MoWTe2S2 (P-6m2) | r²SCAN+rVV10 | onset of interband transitions: 1.08 eV | solar absorptivity of the opaque material: 60 % | T_lum (film thickness 10 nm): 34 % | width of the photon-energy range with hyperbolic dispersion: 0.00 eV | avg. Im ε_inter for λ from 800 to 2500 nm: 2.3
Ti4Sc2O9 (Cc) | r²SCAN+U shifted to the HSE06 gap | index of refraction at 589 nm for light polarized 18° from the c-axis: 2.44 | refractive index for 589 nm light polarised at an angle of 17° to the a-axis: 2.53 | refractive index nb at 589 nm: 2.66
MnVP2O8 (P1) | HSE06 | calculated band-gap energy: 1.85 eV
Ga9Ni2Ca3 (Immm) | r²SCAN | average atomic basin volume of calcium from Bader analysis: 13.3 Å^3 | average atomic basin volume of nickel from Bader analysis: 15.8 Å^3 | average atomic basin volume of gallium from Bader analysis: 19.5 Å^3
Na2YCO3F3 (Pbca) | r²SCAN | energy above the ground-state hull: 0.0 meV/atom | cohesive energy: 5.46 eV per atom | mass density: 3.49 g/cm^3
AlRh4Mg2Ge (P4/mmm) | r²SCAN | partial DOS of Rh 4d states at EF per eV and Rh atom: 0.25 | partial DOS of Al 3p states at EF per eV and Al atom: 0.11 | partial DOS of Ge 4s states at EF per eV and Ge atom: 0.021 | partial DOS of Ge 4p states at EF per eV and Ge atom: 0.13
Ir2NbZrSr (I-4m2) | r²SCAN | bulk modulus B: 132 GPa
Ta4LiO8 (Cm) | r²SCAN | average atomic basin volume of lithium from Bader analysis: 3.9 Å^3 | average atomic basin volume of tantalum from Bader analysis: 11.7 Å^3 | average atomic basin volume of oxygen from Bader analysis: 13.1 Å^3
Ag2TlRbCl4 (I222) | r²SCAN+rVV10 | electron band mass: 1.10 m_0
CdTlKBr4 (P21/m) | r²SCAN+rVV10 | energy above the ground-state hull: 53 meV/atom | cohesive energy: 2.76 eV per atom | mass density: 4.73 g/cm^3 | heat of formation with spin-orbit effects included: -1.225 eV per atom
NaAsO3NH3 (P63) | r²SCAN+SOC | valence-band spin splitting Δv: 9 meV | CB spin splitting: 0.00 meV
CuNi3Y2P4 (P-4m2) | r²SCAN | electric field gradient Vzz at Y: -0.65 ×10²¹ V/m² | (Vxx − Vyy)/Vzz at the Y site: 0.62 | electric field gradient Vzz at Cu: 0.47 ×10²¹ V/m² | (Vxx − Vyy)/Vzz at the Cu site: 0.00 | magnitude of the Cu quadrupole coupling constant: 2.49 MHz | highest NQR transition frequency for Cu: 1.24 MHz
CuPaPO (P4/nmm) | r²SCAN | unscreened plasma frequency: 1.75 eV | √⟨v_F²⟩: 1.89 ×10⁵ m/s | interconnect figure of merit ρλ: 35.8 ×10⁻¹⁶ Ω m² | lowest plasma frequency ωp: 1.35 eV | Drude plasma energy (maximum over directions): 1.91 eV | product of resistivity and electron mean free path along the most favourable axis: 33.9 ×10⁻¹⁶ Ω m²
UNd2Sr3As6 (C2/m) | r²SCAN+rVV10 | volume per atom: 28.2 Å3/atom
PdNb2Ti (F-43m) | r²SCAN | partial DOS of Ti 3d states at EF per eV and Ti atom: 0.52 | partial DOS of Nb 4d states at EF per eV and Nb atom: 0.48 | partial DOS of Pd 4d states at EF per eV and Pd atom: 0.31
Ti2Na5F13 (C2/m) | HSE06 | calculated band-gap energy: 6.23 eV
Y6GeSb2Se3 (C2/m) | r²SCAN+rVV10 | imaginary part of the interband dielectric function at 0.5 eV: 8.5 | imaginary part of the interband dielectric function at 0.75 eV: 2.2 | imaginary part of the interband dielectric function at 1 eV: 1.1 | imaginary part of the interband dielectric function at 1.25 eV: 2.9 | imaginary part of the interband dielectric function at 1.5 eV: 4.8 | imaginary part of the interband dielectric function at 2 eV: 7.5
SnSc3Na3Se8 (R-3m) | r²SCAN+rVV10 | electric field gradient Vzz at Na: -0.22 ×10²¹ V/m² | (Vxx − Vyy)/Vzz at the Na site: 0.66 | magnitude of the Na quadrupole coupling constant: 0.544 MHz | highest NQR transition frequency for Na: 0.291 MHz | electric field gradient Vzz at Sc: -0.26 ×10²¹ V/m² | (Vxx − Vyy)/Vzz at the Sc site: 0.50
Sc4InGaO (Cmcm) | r²SCAN | electric field gradient Vzz at In: -2.58 ×10²¹ V/m² | (Vxx − Vyy)/Vzz at the In site: 0.13 | magnitude of the In quadrupole coupling constant: 48.2 MHz | highest NQR transition frequency for In: 8.02 MHz | electric field gradient Vzz at Ga: -2.17 ×10²¹ V/m² | (Vxx − Vyy)/Vzz at the Ga site: 0.07
Zr3C2N (C2/c) | r²SCAN | elastic shear modulus: 185 GPa | elastic modulus (E): 443 GPa | Poisson's ratio ν: 0.20 | mass density: 6.77 g/cm^3 | bulk modulus under hydrostatic loading: 242 GPa | A^U: 0.01
Co2Sm3Ge3 (Cmcm) | r²SCAN | average net Bader charge per Sm atom: 1.43 e | average net Bader charge per Co atom: -0.45 e | average net Bader charge per Ge atom: -1.12 e
Sr2LaF7 (P3m1) | r²SCAN | volume per atom: 14.8 Å3/atom
Ti2V4Si3C3 (C2/c) | r²SCAN | average net Bader charge per Ti atom: 1.53 e | average net Bader charge per V atom: 1.24 e | average net Bader charge per Si atom: -0.89 e | average net Bader charge per C atom: -1.79 e
AgCuS (Pnma) | HSE06 | calculated band-gap energy: 1.22 eV; vs experimental value: AgCuS (room-temperature orthorhombic (beta), Cmc21): band gap = 1.25 eV (powder, 300 K, diffuse reflectance)